Computed values

We ran GGA-PBEsol on TiCo2Ge (P42/mmc) and found that its magnetization M is 0.4 μB per atom. Measurements on TiCo2Ge (Fm-3m) find a saturation moment per atom of 0.4975 μB (polycrystal, 2 K, SQUID-VSM saturation magnetization).
When Ag5Si (Amm2, #38) ([100] axis strained by +3%, remaining dimensions unchanged) is calculated with r²SCAN, the avg. NN distance r_NN is 2.862 Å, the shortest center-to-vertex distance in the Si coordination polyhedron is 2.859 Å and the longest Si bond length in the first coordination shell is 2.938 Å.
When Ni12Pt3Fe (P4/mmm, #123) is calculated with EAM (force field) (remark: without LO-TO splitting), the top zone-centre optical mode is 304 cm^-1.
We ran TASK on Y2GaAlN4 (C2/m) (-0.5% uniaxial strain along [010]) (remark: doubtful) and found that its electron effective mass is 0.38 m_0.